Calculated properties

formula; symmetry; case; method; incompressibility [GPa]; measured
hexagonal NbB2; -; without spin polarization; DFT (r2SCAN); 297; -
CaNi2B6; No. 71; without spin polarization; DFT-PBE; 195; -
BaPbTi2O6; No. 99; -; DFT (r2SCAN); 88; -
Er2Mg3; No. 139; without spin polarization; DFT-PBE; 43; -
Mg4Ni5Si3; No. 38; -; DFT (r2SCAN); 135; -
U3O8; No. 40; -; r²SCAN+U; 157; -
CsAgZrSe3; No. 63; -; DFT (r2SCAN); 34; -
Li2ThPb; No. 225; -; DFT (r2SCAN); 53; -
Rh2O3(II)-type Fe2O3; Pbcn; -; r²SCAN+U; 215; Fe2O3 (corundum type, R-3c): bulk modulus 219 GPa (single crystal, 300 K, single-crystal X-ray diffraction)
Pr2SiB5; Cmmm; -; DFT-PBE; 140; -
GdTiNbN4; No. 38; -; DFT (r2SCAN); 219; -
Ba2TaO3(BO3); No. 2; -; DFT (r2SCAN); 88; -
V3GeN; No. 63; -; DFT (r2SCAN); 210; -
Bi2InO4Cl; No. 123; -; DFT (r2SCAN); 80; -
LiEuSb; No. 194; -; DFT (r2SCAN); 36; -
Ruddlesden–Popper Li2La2Ti3O10; -; -; r²SCAN+rVV10; 131; -
Th2ReOs3; Cmcm; -; DFT (r2SCAN); 215; -
ScAl(BO3)2; No. 148; -; DFT (r2SCAN); 200; -
TiBeB; No. 63; -; DFT-PBE; 127; -
MgMnO3; R-3; -; r²SCAN+U; 181; -
Y2Au2In; No. 127; -; DFT (r2SCAN); 89; -
Y4B3C4; P-1; no spin; DFT (r2SCAN); 102; -
BaPtHg; P63/mmc; -; r²SCAN+rVV10; 56; -
CePt3Al2; No. 191; -; DFT-PBE; 146; -